Simulation summary

Crystal	Space group	System	Theory	Remark	Result	observed
C40 CrSi2	P6222	+3% uniaxial strain along [11-20]	r2SCAN	-	computed lowest direct bandgap 0.714 eV	unstrained CrSi2 (P6222): smallest direct gap 0.67 eV (optical absorption)
Au1 Cu1 I4 Rb1 Tl1	C2, no. 5	-	HSE06	-	theoretical density 5.143 g/cm^3; mean nearest-neighbor separation 2.789 Å; unit-cell edge length a 12.18 Å; lattice parameter b 9.076 Å; lattice constant c 8.466 Å; conventional-cell β 133.1 °	-
Sr2 Y1	I4/mmm, no. 139	-	LDA	doubtful: it includes the strain energy of another functional's geometry	heat of formation 0.19 eV per atom	-
NiAs2	C2/c	-	LDA	-	average volume per atom 16.7 A^3/atom	NiAs2 (Pnnm): volume 16.29 Å³/atom (diffraction)
Al1 Ge1	Cmc21, no. 36	-	HSE06	-	computed band gap E_g 0.00 eV	-
Cu1 Hf1 Pd1 Pt1	I-4m2, no. 119	+1.6% biaxial strain parallel to (001)	r2SCAN	doubtful	strain-induced change in total energy 6.049 meV/atom	-
Rh3 Sb1	Pm-3m, no. 221	at the lattice parameters of VRh3	HSE06	-	computed band gap E_g 0.00 eV	-
Al4 Bi1 In2 P5	P3m1, no. 156	-	TASK	-	computed lowest direct bandgap 0.844 eV	-
Pb2BiNbO6	C2/m	-	rSCAN	doubtful: it includes the strain energy of another functional's geometry	heat of formation -1.82 eV per atom	-
Ru2GaP	P4/mmm	-	PBEsol	-	Θ_D (elastic) 451.9 K	-
Hf1 Pt2 Se5 Te1	P3m1, no. 156	-	LDA	-	computed band gap E_g 0.00 eV	-
CaYB4	P6/mmm	on the lattice of CaScB4	HSE06	-	computed band gap E_g 0.00 eV	-
Ge1 Ir1 Ta1	P-6m2, no. 187	-	rSCAN	-	heat of formation -0.53 eV per atom	-
Al1 Ni2 Ta1	Fm-3m, no. 225	-	PBEsol	without LO-TO splitting	highest optical phonon frequency at Γ 303 cm^-1	-
alpha-Ti	P63/mmc	-0.8% uniaxial strain along [1-100]	r2SCAN	-	average volume per atom 17.2 A^3/atom	unstrained Ti (P63/mmc): volume 17.66 Å³/atom (diffraction)
Cr1 Ta5	C2/m, no. 12	-	HSEsol	-	density of states within about 0.2 eV of the Fermi energy 0.848 states/eV per atom	-
Ag2 Ni3 Y1	P6/mmm, no. 191	-	PBEsol	-	bulk modulus K 139 GPa	-
C1 N2 Nb6	P-31m, no. 162	-	SevenNet-0 (machine-learned potential)	-	lowest q = 0 optical phonon frequency ν_opt (minus sign if imaginary) 117.6 cm^-1	-
Au1 S2 V1	R-3m, no. 166	-	PBEsol	-	average volume per atom 16.2 A^3/atom	Au1 S2 V1 (P63/mmc): volume 16.49 Å³/atom (diffraction)
As2 Bi1 Cd3 Sb3 Sn3	Cm, no. 8	-	r2SCAN+SOC	doubtful: it includes the strain energy of another functional's geometry	alloy formation enthalpy from the R3m parent compounds CdSnAsSb and CdSnBiSb 0.744 meV/atom	-
Be1 S1 Se2 Te1 Zn3	Cm, no. 8	-	TPSSh	-	computed band gap E_g 2.19 eV	-
Cs2Cd2BrCl5	Cm	-	PBEsol	-	speed of sound (shear waves, polycrystal) 1.551 km s⁻¹; Θ_D (elastic) 168.4 K	-
Ag1 Ca1 P1	P63/mmc, no. 194	-	GW (G0W0@r2SCAN)	-	computed band gap E_g 0.80 eV	-
Cd1 Hg1 Se2	Cm, no. 8	-	sX-LDA	-	computed band gap E_g 0.59 eV	-
Mo2 P4 Ta1 W1	Amm2, no. 38	-	PBEsol	-	electron-phonon resistivity at 300 K 20.4 uOhm cm	-
F3 La3 S1 Se2	R32, no. 155	at the lattice parameters of Y3Se2SF3	DSH+SOC	-	computed lowest direct bandgap 2.159 eV	-
RuNiCu2Al4	Pmmm	-	LDA	-	density of states within about 0.2 eV of the Fermi energy 0.348 states/eV per atom	-
Pt4Al3Ga	Im-3m	-	HSE06	-	density of states within about 0.4 eV of the Fermi energy 0.274 states/eV per atom; largest normal-mode wavenumber at the simulation cell's Brillouin-zone center 267.0 cm^-1	-
RhSc2AlS6	R-3	-	PBEsol	-	heat of formation -1.31 eV per atom	-
In2 S3	Imm2, no. 44	[100] axis strained uniaxially by +1%	r2SCAN	-	unit-cell edge length a 4.006 Å; lattice parameter b 12.09 Å; lattice constant c 5.540 Å; theoretical density 4.033 g/cm^3; mean nearest-neighbor separation 2.442 Å; minimum first-shell coordination distance d_min of S 2.395 Å	unstrained In2 S3 (β, I41/amd): density 4.61 g/cm³
Ag1 Cu2 Te4 V1	P-42m, no. 111	-	PET-OMAD-S (machine-learned potential)	-	bulk modulus K 25 GPa	-
Ni2CuIn4	I4/mmm	-	AM05	-	heat of formation 0.00 eV per atom	-